DFT results

When fcc Pt is calculated with SCAN, the volume is 14.8 Å³ per atom. In the lab, Pt (Fm-3m) shows a volume of 15.09 Å³/atom (diffraction).